First-principles data

[r²SCAN] Cs2NaInCl6 (Fm-3m): net magnetization = 0.00 μ_B/atom
[r²SCAN] scheelite-type ReNaO4: cell volume per atom = 13.8 Å³/atom
[r2SCAN+rVV10] β-GeS2 (P21/c), (001) surface: IP = 6.74 eV
[an independent-particle absorption spectrum (r2SCAN, shifted to HSE06's gap)] Cu3Ga3SiSe8 (P-4): static birefringence Δn (IPA) = 0.022, variation of the optical absorption onset with polarisation = 0.02 eV, static refractive index in the independent-particle approximation = 2.74, ion-clamped dielectric constant within the independent-particle approximation (IPA) = 7.48, calculated absorption onset offset E_onset − Eg = 0.04 eV
[r²SCAN] Pd20Te7 (R-3), (0001) surface: surface formation energy = 0.85 J/m²
[r2SCAN+rVV10] In3BiTe2 (P3m1): compression modulus = 27 GPa
[r²SCAN] Bi4Mn3ScO12 (C2) (remark: the magnetic order is undecided): net magnetization = 0.60 μ_B/atom
[r²SCAN] chalcopyrite NaPN2 (I-42d): calculated VBM–CBM gap = 5.27 eV
[r²SCAN] FeGe (C2/m): cell volume per atom = 14.2 Å³/atom [measured: FeGe (P213): volume = 12.89 Å³/atom (diffraction)]
[GGA-PBEsol] Ru3YB2 (P6/mmm): heat of formation = -0.47 eV/atom
[r2SCAN, quasi-harmonic to first order] B20 MnSi (P213): average linear CTE at 300 K (r2SCAN) = 9.4 ppm/°C, r2SCAN average linear TEC in the range 300–1000 K = 10.4 ppm/°C, Grüneisen γ (300 K, r²SCAN) = 1.61, constant-volume thermal pressure coefficient at 300 K from the r2SCAN functional = 4.89 MPa/K
[HSE06 with spin-orbit coupling where it matters, over all directions] CuLaTeS (P2_1/c): electron effective mass m* = 0.40 m₀
[r²SCAN] Be3Ni4Si(01-18) slab (R-3m), spin-unpolarized: surface formation energy = 2.10 J/m²
[HSE06+D3] Al2CTe (I-42d): calculated minimum vertical gap between the valence and conduction bands = 1.32 eV, calculated fundamental gap including spin–orbit effects = 1.19 eV, D_calc = 4.49 g/cm3, decomposition energy (negative if stable) = 77 meV atom⁻¹
[r²SCAN] ZrGeSi (Cmcm): cell volume per atom = 17.5 Å³/atom
[r2SCAN+rVV10] InPt2Se3 (P-3m1): phonon mean free path at which the normalized cumulative κL reaches 0.5 (BTE with r2SCAN, T = 300 K) = 26.6 nm, four-phonon scattering fraction for heat-carrying modes at 300 K from the Boltzmann transport equation with r2SCAN = 6.5 %